Simulation summary

compound  symmetry  case  observed  theory  remark  result
ordered Mg0.5Zn0.5O  P-4m2, #115  -  Mg0.5Zn0.5O (alloy): band gap = 4.5 eV (film, metastable solid solution)  PBE0@PBE  -  calculated widest gap near the Fermi level 4.492 eV; calculated gap between filled and empty levels 4.492 eV
Zn2SiO4 phase II (110)  -  7.5-Å-thick slab  -  DFT (PBEsol)  -  electron affinity 5.33 eV
Re2N  P63/mmc, #194  O_N defect, 1/8 substitution  -  SevenNet-l3i5 (machine-learned potential)  -  substitution energy -0.17 eV
Si2GeSn  R3m  (11-20) surface, 4.1 Å film, hydrogen-capped  -  DFT (PBE)  -  calculated band gap 2.07 eV
In2GaAlO6  P-6m2, #187  H_i^× defect, periodic cell with 30 atoms  -  DFT (PBEsol)  -  largest shift of a host atom 0.394 Å
Ga2AlP2As (100)  I-4m2, #119  7.8-Å-thick slab  -  revPBE  -  ionization potential 5.21 eV
W3GeSi5  Cm, #8  Al_Si defect (site 1 of 5), 1/15 substitution  -  r2SCAN meta-GGA  -  density of states within about 0.4 eV of the Fermi level 0.158 states/eV per atom
Ti2PtNiSi4  Pm, #6  -  -  DFT (PBE)  -  lattice constant a 5.413 Å; lattice constant b 3.662 Å; lattice constant c 6.003 Å; β of the conventional cell 90.59 °
TlGaSSe  -  S_Se^× defect in a sheet, 36-atom supercell, referenced to the pure elements  -  PBE+D3(BJ)  doubtful: it includes the strain energy of another functional's geometry  formation energy -0.24 eV
β-MgPd3  -  -  -  DFT (PBE)  doubtful  density of states within about 0.4 eV of the Fermi level 0.816 states/eV per atom
body-centered cubic K (110)  -  7.5-Å-thick slab  -  DFT (PBE)  -  density of states within about 0.2 eV of the Fermi level 0.892 states/eV per atom
wurtzite AlAs  P63mc, #186  -  -  DFT (PBEsol)  doubtful  lattice constant a 4.011 Å; lattice constant c 6.592 Å; mean distance to the nearest neighbour 2.459 Å
CaZnF4  I41/a  -  volume = 13.00 Å³/atom (diffraction)  PET-MAD-S 1.6 (machine-learned potential)  -  volume 12.7 Å³/atom
TiNbCN (110)  P4/mmm, #123  6.5-Å-thick slab  -  DFT (PBEsol)  -  density of states within about 0.2 eV of the Fermi level 0.398 states/eV per atom
Ge2RhVTe6  -  free-standing 2D crystal  -  PET-OMat-S (machine-learned potential)  -  formation energy -0.22 eV/atom
anatase (TiO2)  -  V_O^× defect, 30-atom host supercell, O-rich regime  -  vdW-DF  doubtful: it includes the strain energy of another functional's geometry  formation energy 5.27 eV